Computed values

trigonal Al₄TeSeS₂ (space group P3m1) | MACE-MPA-0+D3(BJ) (machine-learned potential) | bulk modulus: 29 GPa
cubic STO (space group Pm3̄m), on the lattice of SrZrO3 | PET-MAD-S 1.6 (machine-learned potential) | bulk modulus: 79 GPa [lab value: unstrained SrTiO3 (cubic perovskite, Pm-3m): bulk modulus = 177 GPa (resonant ultrasound spectroscopy)]
hexagonal CaAgAs (space group P6₃/mmc), on the lattice of SrAgAs | DFT-LDA | bulk modulus: 44 GPa
AuCu3-type LaBi₃ | PBE+D3 | bulk modulus: 55 GPa
tetragonal LuIn₂Ga (space group P4/mmm) | PW91 | bulk modulus: 59 GPa
trigonal CrVSb₂ (space group P3̄m1) | PET-OMat-S (machine-learned potential) | bulk modulus: 65 GPa
orthorhombic W₂IrNi (space group Pmmm) | SevenNet-l3i5 (machine-learned potential) (remark: doubtful: it relaxed to a cell whose proportions differ from the given one's by over 8%) | bulk modulus: 319 GPa
rhombohedral AlGa₃P₃N (space group R3m) | PET-OMAD-S (machine-learned potential) | bulk modulus: 96 GPa
RbO3Cl (space group R3m) | GGA-PBEsol | bulk modulus: 14 GPa
cubic Si₃C₅ (space group P4̄3m) | DFT-LDA | bulk modulus: 260 GPa
auricupride (AuCu₃), on the lattice of PdCu3 | PW91 | bulk modulus: 213 GPa [lab value: unstrained AuCu3 (Pm-3m): bulk modulus = 152 GPa]
tetragonal BaSr₂PAs (space group P4mm) | PET-OMat-S+D3(BJ) (machine-learned potential) | bulk modulus: 23 GPa
cubic Sn₃As₄ (space group P4̄3m) | PBEsol+D3(BJ) | bulk modulus: 48 GPa
IrCo3Si4 (space group R3) | MACE-MPA-0 (machine-learned potential) | bulk modulus: 251 GPa
monoclinic gadolinium orthogallate (space group C2/m) | SevenNet-l3i5 (machine-learned potential) | bulk modulus: 132 GPa
orthorhombic titanium orthosilicate (space group Cmmm), on the lattice of HfSiO4 | MACE-MPA-0 (machine-learned potential) | bulk modulus: 146 GPa
trigonal InGaAlSb₃ (space group P3m1) | PET-OMat-S (machine-learned potential) | bulk modulus: 42 GPa
trigonal Ga₆Al₂SbAs₇ (space group P3m1) | MACE-MPA-0 (machine-learned potential) | bulk modulus: 66 GPa
Sr2HfSnO6 (space group P4/mmm), at 6 GPa | GGA-PBEsol | bulk modulus: 194 GPa
WP (space group P-6m2) | GGA-PBEsol | bulk modulus: 259 GPa
trigonal HgCd₃S₂Te₂ (space group P3m1) | Stillinger-Weber (force field) | bulk modulus: 50 GPa
tetragonal WSiAs (space group P4/nmm) | GGA-PBE | bulk modulus: 167 GPa
tetragonal B₅P₂As₂Sb (space group I4̄m2) | GFN1-xTB (tight binding) | bulk modulus: 153 GPa
cubic Cd₃HgSe₄ (space group P4̄3m) | DFT-LDA | bulk modulus: 56 GPa
VWO5 (space group Pmm2) | PET-OMat-S (machine-learned potential) | bulk modulus: 157 GPa
rock-salt scandium bismuthide | PET-OMAD-S (machine-learned potential) | bulk modulus: 59 GPa
cubic SrCo₃O₄ (space group Pm3̄m) | GGA-PBE | bulk modulus: 139 GPa
YAgOS (space group R3m) | SevenNet-0 (machine-learned potential) | bulk modulus: 73 GPa
tetragonal TlRbH₂ (space group P4/mmm) | GGA-PBEsol (remark: doubtful) | bulk modulus: 21 GPa
orthorhombic Ti₂TaVSi₄ (space group Pmmm) | PET-OMat-S (machine-learned potential) | bulk modulus: 150 GPa
orthorhombic scandium niobate (space group Cmmm) | GGA-PBE | bulk modulus: 183 GPa
rhombohedral Zn₂InAl₃O₈ (space group R3̄m) | SevenNet-0 (machine-learned potential) | bulk modulus: 168 GPa